| Compound | Space group | System | lab value | Method | Remark | Result |
|---|---|---|---|---|---|---|
| Ir2SnPb3 | Pn-3m, No. 224 | sheared by +1.5% between the [001] and [110] axes | - | r2SCAN meta-GGA | - | lowest q = 0 optical phonon frequency ν_opt (minus sign if imaginary) 44.10 1/cm |
| ordered TiS1.5Te0.5 | P3m1, No. 156 | - | - | DFT-LDA | - | DOS within ~0.2 eV of E_F 0.367 states/eV per atom |
| zinc-blende CdS | F-43m | +0.5% uniaxial strain along [001] | unstrained CdS (F-43m): volume = 24.81 Å³/atom (diffraction) | LAK | - | cell volume per atom 26.6 A^3/atom |
| CdMn2TiO6 | R3, No. 146 | - | - | HSE06 hybrid DFT | - | maximum site-projected spin moment 4.338 μ_B |
| TaAu | P4/nmm, No. 129 | - | - | RPA@r2SCAN | - | ΔE_f -0.07 eV/atom |
| NaLuRuH6 | F-43m, No. 216 | sheared by +2.25% between the [110] and [001] axes | - | mBEEF | - | E_strained − E_unstrained 0.444 meV atom⁻¹; shear stress 1.136 GPa |
| Sb4BNAs4 | I-4, No. 82 | - | - | MACE-MPA-0 (machine-learned potential) | without LO-TO splitting | highest optical phonon frequency at Γ 459 1/cm |
| Ta2W3CN4 | P3m1, No. 156 | - | - | HSE06 hybrid DFT | - | theoretical band gap 0.00 eV |
| SrPdCd | P-6m2, No. 187 | - | - | r2SCAN meta-GGA | - | DOS within ~0.2 eV of E_F 0.432 states/eV per atom; intraband plasma frequency ω_p (isotropic average) 5.145 eV; Drude ħω_p (ab-plane component) 5.599 eV; c-axis Drude plasma frequency 4.087 eV; directionally averaged resistivity–mean free path product 15.71 10⁻¹⁶ Ω m²; ρλ figure of merit for basal-plane transport 13.65 10⁻¹⁶ Ω m² |
| MgTa2Ti | P4/mmm, No. 123 | - | - | DFT (PBEsol) | - | C44 44.43 GPa |
| wurtzite aluminium phosphide | P6_3mc, No. 186 | +0.8% isotropic strain within the (0001) plane | - | r2SCAN meta-GGA | - | cell volume per atom 20.7 A^3/atom |
| TaIr2B4 | Immm, No. 71 | - | - | DFT (PBEsol) | - | bulk modulus B_0 338 GPa |
| InGa2BSb4 | Pm, No. 6 | +2% isotropic strain within the (001) plane | - | MS-B86bl | doubtful: the average over energy may be far from the value at the Fermi level itself, and can even change the other way | DOS within ~0.2 eV of E_F 0.059 states/eV per atom |
| CaMn2P2 | P-3m1, No. 164 | - | - | MVS | - | DOS within ~0.2 eV of E_F 0.580 states/eV per atom; DOS spin polarization near E_F -18.06 %; maximum site-projected spin moment 2.642 μ_B |
| MgHg2WN4 | I-42m, No. 121 | - | - | HSE06 hybrid DFT | - | theoretical minimum direct band gap 2.038 eV |
| La2RuGe | Amm2, No. 38 | - | - | HISS | - | cell volume per atom 25.5 A^3/atom |
| Mg5NbO6 | C2/m, No. 12 | - | - | DFT (PBEsol) | doubtful: a missing or small moment may come from starting with too little spin, or none; without LO-TO splitting | highest optical phonon frequency at Γ 563 1/cm |
| wurtzite beryllium sulphide | - | +2% isotropic strain within the (0001) plane | - | AM05 | - | E_strained − E_unstrained 7.690 meV atom⁻¹; average in-plane stress (σ_xx + σ_yy)/2 (tensile > 0) 4.215 GPa |
| ordered SrSe0.8Te0.2 | Immm, No. 71 | - | - | HSE06 hybrid DFT | - | transverse elastic wave velocity in the polycrystal 2.442 km/s; θ_D^el 253.3 K |
| KLaSSe | R3m, No. 160 | - | - | r2SCAN meta-GGA | - | ΔE_f -2.16 eV/atom |
| NaBaSrO6I | R3, No. 146 | - | - | CAM-B3LYP | - | theoretical minimum direct band gap 7.068 eV |
| MgTaRuIr | F-43m | - | - | PET-OMAD-S (machine-learned potential) | - | cell volume per atom 14.9 A^3/atom |
| stannite-type CuMn2InSe4 | I-42m, No. 121 | -1.5% isotropic strain within the (001) plane | - | DFT-LDA | - | magnetic moment 0.00 μB/atom |
| InAl2PN2 | P3m1, No. 156 | - | - | DFT (PBEsol) | - | ΔE_f -0.55 eV/atom |